[HSEsol] cubic Sr2AlNbO6 [Fm-3m, cubic]: clamped-ion dielectric permittivity ε(∞) = 4.06
[BLYP] HgSb4S8 [C2/c] (remark: it relaxed far from the starting structure): clamped-ion dielectric permittivity ε(∞) = 5.28 [experiment: electronic permittivity = 7 (livingstonite, 295 K)]
[BLYP] tetragonal MgTa2O6 [P4_2/mnm, tetragonal]: clamped-ion dielectric permittivity ε(∞) = 5.04
[r2SCAN+U+rVV10 with independent particles and HSE06's gap] CdCl2-type CoCl2, geometry from r2SCAN+U with rVV10 dispersion: clamped-ion dielectric permittivity ε(∞) = 3.54
[PBE+D3] wurtzite BeO: clamped-ion dielectric permittivity ε(∞) = 3.09 [experiment: electronic permittivity = 2.95 (square of refractive index)]
[r2SCAN0] cubic BAs [F-43m, cubic]: clamped-ion dielectric permittivity ε(∞) = 8.62
[B3LYP] tetragonal PbO [P4/nmm, tetragonal] (remark: it relaxed far from the starting structure): clamped-ion dielectric permittivity ε(∞) = 3.84
[DFT-r2SCAN] catangasite (Ca3Ga3TaSi2O14), at the r2SCAN+rVV10 geometry: clamped-ion dielectric permittivity ε(∞) = 3.29
[PBE0] sanmartinite (ZnWO4): clamped-ion dielectric permittivity ε(∞) = 4.42
[DFT-PBEsol] delafossite CuAlO2 [R-3m]: clamped-ion dielectric permittivity ε(∞) = 5.74 [experiment: electronic permittivity = 5.1 (single crystal, in the basal plane, fit to refractive-index dispersion from interference fringes)]
[HSE06+D3] rock-salt PbTe [Fm-3m]: clamped-ion dielectric permittivity ε(∞) = 24.1 [experiment: electronic permittivity = 32.6 (rock-salt)]
[DFT-r2SCAN] hexagonal perovskite Ba5Nb4O15, at the r2SCAN+rVV10 geometry: clamped-ion dielectric permittivity ε(∞) = 4.67
[r2SCANh] tetragonal Ca2ZnSi2O7 [P-42_1m, tetragonal]: clamped-ion dielectric permittivity ε(∞) = 2.79
[DFT-PBEsol] spinel ZnCr2O4, DFT+U geometry obtained with the r2SCAN functional (remark: on the structure from r²SCAN+U): clamped-ion dielectric permittivity ε(∞) = 6.35
[RPBE] KTP-type KTiO(AsO4): clamped-ion dielectric permittivity ε(∞) = 3.60
[r2SCAN with independent particles and HSE06's gap] scheelite-type CaMoO4 [I4_1/a, tetragonal], structure relaxed at the r²SCAN level: clamped-ion dielectric permittivity ε(∞) = 4.23